Calculated properties

Within PBEsol, Nb3TaCo4 [P4/mmm] (remark: without LO-TO splitting) is found to have a highest-frequency Γ mode without LO–TO splitting of 232 cm^-1.

Within PBEsol, intermetallic HfIrCuIn [F-43m, #216] (remark: without LO-TO splitting) is found to have a highest-frequency Γ mode without LO–TO splitting of 165 cm^-1.

Nb6FeSn2 [P-62m] was studied in PET-OMat-S (machine-learned potential) (remark: without LO-TO splitting), where its highest-frequency Γ mode without LO–TO splitting equals 233 cm^-1.

A freestanding sheet of magnesium chloride MgCl2 (both in-plane lattice constants changed by -0.5%) was studied in WC (remark: without LO-TO splitting), where its highest-frequency Γ mode without LO–TO splitting equals 413 cm^-1.

the barium carbide Ba2C3 [Pnnm, #58] was studied in MACE-MPA-0 (machine-learned potential) (remark: doubtful; without LO-TO splitting), where its highest-frequency Γ mode without LO–TO splitting equals 1703 cm^-1.

Within PBEsol, ScPd6Pb2 [P-62m] (remark: without LO-TO splitting) is found to have a highest-frequency Γ mode without LO–TO splitting of 254 cm^-1.

PtAl4Ge [P4/mmm] was studied in BEEF-vdW (remark: without LO-TO splitting), where its highest-frequency Γ mode without LO–TO splitting equals 346 cm^-1.

intermetallic HgCu5 [P4/mmm, #123] was studied in PBEsol (remark: without LO-TO splitting), where its highest-frequency Γ mode without LO–TO splitting equals 237 cm^-1.

In5GaN3As3 [Cm, #8] was studied in MACE-MPA-0 (machine-learned potential) (remark: without LO-TO splitting), where its highest-frequency Γ mode without LO–TO splitting equals 444 cm^-1.

Within MACE-MPA-0 (machine-learned potential), the calcium lead selenide Ca3PbSe4 [P4/mmm, #123] (remark: without LO-TO splitting) is found to have a highest-frequency Γ mode without LO–TO splitting of 188 cm^-1.

B2NP [Pmn21, #31] was studied in PET-OMAD-S (machine-learned potential) (remark: without LO-TO splitting), where its highest-frequency Γ mode without LO–TO splitting equals 995 cm^-1.

intermetallic Mn2Mo [C2/m, #12] was studied in PBEsol (remark: without LO-TO splitting), where its highest-frequency Γ mode without LO–TO splitting equals 286 cm^-1.

L10 NiFe [P4/mmm] (+1.5% uniaxial strain along [110]) was studied in PBEsol (remark: without LO-TO splitting), where its highest-frequency Γ mode without LO–TO splitting equals 301 cm^-1.

Within MACE-MPA-0 (machine-learned potential), the indium lanthanum sulfide InLaS2 [R-3m, #166] (remark: without LO-TO splitting) is found to have a highest-frequency Γ mode without LO–TO splitting of 249 cm^-1.

Within PET-OMat-S (machine-learned potential), Mn4SSe3 [Amm2] (remark: not the ground state; without LO-TO splitting) is found to have a highest-frequency Γ mode without LO–TO splitting of 264 cm^-1.

Within MACE-MPA-0+D3(BJ) (machine-learned potential), AgSbS2 [Pnma, #62] (remark: without LO-TO splitting) is found to have a highest-frequency Γ mode without LO–TO splitting of 321 cm^-1.

Within PET-OMat-S (machine-learned potential), WNi2 [I4/mmm] (remark: without LO-TO splitting) is found to have a highest-frequency Γ mode without LO–TO splitting of 261 cm^-1.

Within HSE06, intermetallic NbIrCo [P63/mmc, #194] (remark: without LO-TO splitting) is found to have a highest-frequency Γ mode without LO–TO splitting of 245 cm^-1.

Within MACE-MPA-0 (machine-learned potential), Ga2SiO5 [Pnma, #62] (remark: without LO-TO splitting) is found to have a highest-frequency Γ mode without LO–TO splitting of 1075 cm^-1.

Within PBEsol, intermetallic Sc2FeCo3 [R-3m, #166] (remark: without LO-TO splitting) is found to have a highest-frequency Γ mode without LO–TO splitting of 341 cm^-1.

Ni5Ag2Sn [I4/mmm] was studied in PBEsol (remark: without LO-TO splitting), where its highest-frequency Γ mode without LO–TO splitting equals 258 cm^-1.

Ta2CoAg [Pmm2] was studied in EAM (force field) (remark: doubtful: it relaxed to a cell whose proportions differ from the given one's by over 8%; without LO-TO splitting), where its highest-frequency Γ mode without LO–TO splitting equals 201 cm^-1.

intermetallic Pt2NiSn [P4/mmm, #123] was studied in LDA (remark: without LO-TO splitting), where its highest-frequency Γ mode without LO–TO splitting equals 211 cm^-1.

intermetallic Mg5Ag6Al [Immm, #71] was studied in PET-MAD-S 1.6 (machine-learned potential) (remark: without LO-TO splitting), where its highest-frequency Γ mode without LO–TO splitting equals 256 cm^-1.

Within PET-OMat-S (machine-learned potential), intermetallic LaPdCuGa [R3m, #160] (remark: without LO-TO splitting) is found to have a highest-frequency Γ mode without LO–TO splitting of 192 cm^-1.

WCoNi2 [I4/mmm] was studied in PET-OMat-S (machine-learned potential) (remark: without LO-TO splitting), where its highest-frequency Γ mode without LO–TO splitting equals 265 cm^-1.

intermetallic Na3Ag3Bi2 [R-3m, #166] was studied in MACE-MPA-0 (machine-learned potential) (remark: without LO-TO splitting), where its highest-frequency Γ mode without LO–TO splitting equals 173 cm^-1.

BaAsTe2F [C2/m, #12] was studied in rVV10 (remark: without LO-TO splitting), where its highest-frequency Γ mode without LO–TO splitting equals 267 cm^-1.

Within LDA, Mn2FeSi [I4/mmm] (remark: without LO-TO splitting) is found to have a highest-frequency Γ mode without LO–TO splitting of 387 cm^-1.

Within PET-OMat-S (machine-learned potential), Ta2MoCo8Ni [P3m1] (remark: without LO-TO splitting) is found to have a highest-frequency Γ mode without LO–TO splitting of 390 cm^-1.

BaSbO3 [C2/m, #12] was studied in SevenNet-l3i5 (machine-learned potential) (remark: without LO-TO splitting), where its highest-frequency Γ mode without LO–TO splitting equals 548 cm^-1. Measurements on BaSbO3 (breathing-distorted cubic perovskite, Fm-3m) find a highest zone-centre phonon of 672 cm⁻¹ (powder, Raman scattering).

Within Stillinger-Weber (force field), Cd5HgSTe5 [Pmm2] (remark: without LO-TO splitting) is found to have a highest-frequency Γ mode without LO–TO splitting of 352 cm^-1.